Calculated properties

At the r²SCAN level, Ba₄NiZn (P4/mmm) shows a mass per unit volume of 4.613 g/cm^3, a ⟨dNN⟩ of 3.375 Å, an a-axis lattice constant of 3.985 Å and a lattice parameter c of 15.26 Å.
According to HSE, NaLiCuPS4 (I-4) has a mass per unit volume of 2.643 g/cm^3, a ⟨dNN⟩ of 2.234 Å, an a-axis lattice constant of 5.999 Å, a lattice parameter c of 8.825 Å, an average distance from Na to its 4 nearest neighbors of 2.818 Å and an average distance from Li to its 4 nearest neighbors of 2.461 Å.
According to GGA-PBEsol, Ti₆In₂C (P4/mmm) has a mass per unit volume of 6.118 g/cm^3, a ⟨dNN⟩ of 2.460 Å, an a-axis lattice constant of 4.191 Å, a lattice parameter c of 8.173 Å and a mean distance d_avg of the 6 nearest atoms from the C site of 2.110 Å.
At the GGA-PBEsol level, Cr₅Al₄Si (P4/mmm) shows a mass per unit volume of 5.035 g/cm^3, a ⟨dNN⟩ of 2.557 Å, an a-axis lattice constant of 2.991 Å, a lattice parameter c of 14.60 Å and an average distance from the Cr site to the atoms in its nearest-neighbour shell of 2.652 Å.
According to r²SCAN, Heusler TiCo₂Al (Fm3̄m) (+3.6% biaxial strain in the (001) plane) has a mass per unit volume of 6.283 g/cm^3, a ⟨dNN⟩ of 2.550 Å, a shortest bond length from Co to its first coordination sphere of 2.550 Å, a maximum distance from Co to its first-shell neighbors of 2.550 Å and an out-of-plane strain ε⊥ for the (001) orientation of -2.671 %.
According to GGA-PBEsol, Cs₂NaInF₆ (Fm3̄m) has a mass per unit volume of 4.915 g/cm^3, a ⟨dNN⟩ of 2.328 Å, an a-axis lattice constant of 8.877 Å and a mean distance d_avg of the 12 nearest atoms from the Cs site of 3.141 Å. Experiment gives Cs2NaInF6 (Fm-3m) a density of 4.87 g/cm³ (K2NaCrF6 type, X-ray density) and a = 8.905 Å (diffraction).
At the r²SCAN level, TiZr5C3 (R3) shows a mass per unit volume of 5.932 g/cm^3, a ⟨dNN⟩ of 2.229 Å, an a-axis lattice constant of 5.694 Å, a lattice parameter c of 16.15 Å and a mean distance d_avg of the 3 nearest atoms from the Zr site of 2.295 Å.
At the HSE level, CsKTlTaSe₄ (I222) shows a mass per unit volume of 5.041 g/cm^3, a ⟨dNN⟩ of 2.777 Å, an a-axis lattice constant of 8.020 Å, a b-axis lattice constant of 8.147 Å, a lattice parameter c of 8.804 Å and an average distance from K to its 4 nearest neighbors of 3.348 Å.
According to r²SCAN, Fr4Ag3AuS4 (C2/m) has a mass per unit volume of 5.969 g/cm^3, a ⟨dNN⟩ of 2.784 Å, an a-axis lattice constant of 15.86 Å, a b-axis lattice constant of 7.243 Å, a lattice parameter c of 9.033 Å and a conventional unit-cell parameter β of 124.3 degrees.
According to HSE06+D3, HgBr (I4/mmm) has a mass per unit volume of 7.292 g/cm^3, a ⟨dNN⟩ of 2.556 Å, a lattice parameter c of 11.25 Å and an average distance from the Br site to the atoms in its nearest-neighbour shell of 2.556 Å. As measured, HgBr (I4/mmm) has a density of 7.51 g/cm³ and a = 4.65, c = 11.1 Å (tetragonal, single crystal).
According to GGA-PBEsol, TaPd₂ (Cmcm) has a mass per unit volume of 14.06 g/cm^3, a ⟨dNN⟩ of 2.693 Å, an a-axis lattice constant of 8.359 Å, a b-axis lattice constant of 4.730 Å, a lattice parameter c of 4.706 Å and a mean distance d_avg of the 12 nearest atoms from the Pd site of 2.826 Å.
According to r²SCAN, BeMgGe2As4 (I-42m) has a mass per unit volume of 4.499 g/cm^3, a ⟨dNN⟩ of 2.344 Å, an a-axis lattice constant of 5.627 Å, a lattice parameter c of 11.15 Å and a mean distance d_avg of the 4 nearest atoms from the Mg site of 2.541 Å.
At the r²SCAN level, Ti₃GaN₄ (Pm3̄m) shows a mass per unit volume of 5.806 g/cm^3, a ⟨dNN⟩ of 2.127 Å, an a-axis lattice constant of 4.255 Å, an average distance from Ga to its 6 nearest neighbors of 2.127 Å and an average distance from Ti to its 6 nearest neighbors of 2.127 Å.
According to r²SCAN, ZrCuAl (P6₃/mmc) has a mass per unit volume of 5.984 g/cm^3, a ⟨dNN⟩ of 2.613 Å, an a-axis lattice constant of 4.246 Å, a lattice parameter c of 6.461 Å and a mean distance d_avg of the 14 nearest atoms from the Zr site of 2.978 Å.
According to r²SCAN, Sc₅InYN₇ (R3m) has a mass per unit volume of 5.199 g/cm^3, a ⟨dNN⟩ of 2.276 Å, an a-axis lattice constant of 3.245 Å, a lattice parameter c of 55.34 Å and a mean distance d_avg of the 6 nearest atoms from the Y site of 2.372 Å.
According to r²SCAN, Ca₂ThS₄ (Cmmm) has a mass per unit volume of 3.797 g/cm^3, a ⟨dNN⟩ of 2.812 Å, an a-axis lattice constant of 8.029 Å, a b-axis lattice constant of 11.59 Å, a lattice parameter c of 4.140 Å and an average distance from S to its 4 nearest neighbors of 2.851 Å.
According to r2SCAN+rVV10, Y2AlInBr8 (P-1) has a mass per unit volume of 3.895 g/cm^3, a ⟨dNN⟩ of 2.833 Å, an a-axis lattice constant of 7.450 Å, a b-axis lattice constant of 7.644 Å, a lattice parameter c of 8.354 Å and a mean distance d_avg of the 3 nearest atoms from the Br site of 3.010 Å.
According to r²SCAN, half-Heusler ZrRhSb has a mass per unit volume of 8.396 g/cm^3, a ⟨dNN⟩ of 2.727 Å, an a-axis lattice constant of 6.299 Å and a mean distance d_avg of the 4 nearest atoms from the Zr site of 2.727 Å. Measurements on ZrRhSb (F-43m) find a = 6.261 Å (MgAgAs type (half-Heusler)).
According to r²SCAN, In5GaP5Bi (Pmm2) has a mass per unit volume of 5.243 g/cm^3, a ⟨dNN⟩ of 2.557 Å, an a-axis lattice constant of 4.207 Å, a b-axis lattice constant of 4.208 Å, a lattice parameter c of 18.03 Å and a mean distance d_avg of the 4 nearest atoms from the Bi site of 2.829 Å.
According to r²SCAN, B2AsP (P-4m2) has a mass per unit volume of 4.190 g/cm^3, a ⟨dNN⟩ of 2.000 Å, an average distance from P to its 4 nearest neighbors of 1.983 Å and an average distance from As to its 4 nearest neighbors of 2.052 Å.
According to r²SCAN, ordered Ga₀.₇₅Al₀.₂₅Sb₀.₂₅As₀.₇₅ (Pmm2) has a mass per unit volume of 4.981 g/cm^3, a ⟨dNN⟩ of 2.482 Å, an a-axis lattice constant of 4.096 Å, a b-axis lattice constant of 8.198 Å, a lattice parameter c of 5.786 Å and a mean distance d_avg of the 4 nearest atoms from the Sb site of 2.618 Å.
According to r²SCAN, Au₂HgCl₃I (P1) has a mass per unit volume of 6.397 g/cm^3, a ⟨dNN⟩ of 2.354 Å, an a-axis lattice constant of 5.842 Å, a b-axis lattice constant of 6.604 Å, a lattice parameter c of 6.924 Å and a mean distance d_avg of the 4 nearest atoms from the Au site of 2.682 Å.
At the r²SCAN level, ScTa₂Ru₃ (P4/mmm) shows a mass per unit volume of 12.37 g/cm^3, a ⟨dNN⟩ of 2.718 Å, an a-axis lattice constant of 3.161 Å, a lattice parameter c of 9.541 Å and a mean distance d_avg of the 12 nearest atoms from the Sc site of 2.918 Å.
At the r²SCAN level, Cu3Al5 (P-6m2) shows a mass per unit volume of 4.837 g/cm^3, a ⟨dNN⟩ of 2.600 Å, an a-axis lattice constant of 2.759 Å, a lattice parameter c of 16.95 Å and a mean distance d_avg of the 12 nearest atoms from the Cu site of 2.670 Å.
According to r²SCAN, TiTaNb₆ (Amm2) has a mass per unit volume of 9.104 g/cm^3, a ⟨dNN⟩ of 2.821 Å, an a-axis lattice constant of 4.617 Å, a b-axis lattice constant of 6.616 Å, a lattice parameter c of 9.390 Å and a mean distance d_avg of the 8 nearest atoms from the Nb site of 2.853 Å.
According to r²SCAN, CdBeSSe (P3m1) has a mass per unit volume of 4.564 g/cm^3, a ⟨dNN⟩ of 2.325 Å, an a-axis lattice constant of 3.855 Å, a lattice parameter c of 19.71 Å and a mean distance d_avg of the 4 nearest atoms from the Be site of 2.291 Å.
According to r²SCAN, Rb₂SnCd₂Te₄ (C2/m) has a mass per unit volume of 5.124 g/cm^3, a ⟨dNN⟩ of 3.067 Å, an a-axis lattice constant of 17.25 Å, a b-axis lattice constant of 4.661 Å, a lattice parameter c of 8.753 Å and a conventional unit-cell parameter β of 109.3 degrees.
According to r²SCAN, Cu₂AgAl₃S₆ (C2) has a mass per unit volume of 3.659 g/cm^3, a ⟨dNN⟩ of 2.297 Å, an a-axis lattice constant of 12.20 Å, a b-axis lattice constant of 5.290 Å, a lattice parameter c of 7.624 Å and a conventional unit-cell parameter β of 110.4 degrees.
According to HSE06+D3, H (Pa-3) (remark: doubtful: the pseudopotential, basis or grid may have caused an error) has a mass per unit volume of 0.158 g/cm^3. Experiment gives H2 (solid, P63/mmc) a density of 88.5 kg/m³, or 0.0885 g/cm³ (5 K, normal hydrogen).
At the GGA-PBEsol level, CdSnGe₂As₄ (I4̄) shows a mass per unit volume of 5.328 g/cm^3, a ⟨dNN⟩ of 2.540 Å, an a-axis lattice constant of 6.232 Å, a lattice parameter c of 10.85 Å, an average distance from Cd to its 4 nearest neighbors of 2.684 Å and an average distance from Sn to its 4 nearest neighbors of 2.694 Å.
According to r²SCAN, ordered Mg₀.₅Cd₀.₂₅Zn₀.₂₅Se₀.₇₅S₀.₂₅ (Cm) has a mass per unit volume of 4.093 g/cm^3, a ⟨dNN⟩ of 2.472 Å, an a-axis lattice constant of 15.29 Å, a b-axis lattice constant of 4.135 Å, a lattice parameter c of 7.184 Å and a conventional unit-cell parameter β of 117.8 degrees.
According to r²SCAN, K₂AgSb (Cmcm) has a mass per unit volume of 3.731 g/cm^3, a ⟨dNN⟩ of 3.141 Å, an a-axis lattice constant of 10.49 Å, a b-axis lattice constant of 8.337 Å, a lattice parameter c of 6.267 Å and an average distance from K to its 15 nearest neighbors of 3.903 Å.